According to PET-MAD-S 1.6 (machine-learned potential), Al2CuS3I in No. 8 (uniaxial strain ∥ [100]: +4.5%) has a strain-induced change in total energy of 10.45 meV/atom and a uniaxial tensile stress (negative in compression) of 3.317 GPa.
Experimentally, unstrained SrSiO3 (C2/c) has a volume of 14.92 Å³/atom (293 K, diffraction). At the rigid-ion Morse (force field) level, alpha-SrSiO3 (-1.5% isotropic strain within the (010) plane) shows a volume per atom of 15.2 Å3/atom.
At the rev-vdW-DF2 level, Al2B5N4Sb3 in No. 160 shows a volume per atom of 12.6 Å3/atom.
At the rev-vdW-DF2 level, Al2SeS in No. 11 (same cell size and shape as Ga2SeS) (remark: doubtful) shows an electron effective mass of 0.42 m0.
According to DFT-PBEsol, Cd3Mg2S2Te3 in No. 160 has a volume per atom of 29.7 Å3/atom.
According to MACE-MPA-0 (machine-learned potential), KLiSn4I10 in I422 has a formation energy per atom of -0.81 eV atom⁻¹.
At the PET-OMAD-S (machine-learned potential) level, Ag3TeSe4 in No. 221 (C2/m atomic arrangement with 50% mixed pairs) shows a volume per atom of 21.4 Å3/atom.
Experimentally, NiCe (Cmcm) has a bulk modulus of 22 GPa (powder, 298 K, X-ray diffraction in a diamond anvil cell). According to MACE-MPA-0 (machine-learned potential), NiCe in No. 221 has a bulk elastic modulus of 73 GPa.
At the SCAN+rVV10 level, Hg2MgS3 in No. 8 (Cm-ordered) shows a hole effective mass (harmonic mean over directions) of 0.260 m0 and an energy per atom referenced to the Cc atomic arrangement of 1.943 meV/atom.
According to DFT-PBEsol, Nb3Ti3Ge4 in No. 38 (+2% biaxial strain in (001), no Poisson relaxation) has an electronic density of states near the Fermi level (within about 0.2 eV) of 0.419 states/eV per atom, a strain-induced change in total energy of 13.84 meV/atom and a half-trace of the in-plane stress tensor (compression negative) of 6.853 GPa.
According to mBEEF, BiLaKCsSe4 in No. 10 (remark: doubtful) has an electron effective mass of 0.35 m0.
At the MACE-MPA-0 (machine-learned potential) level, Al6Si5 in No. 167 shows a bulk elastic modulus of 74 GPa.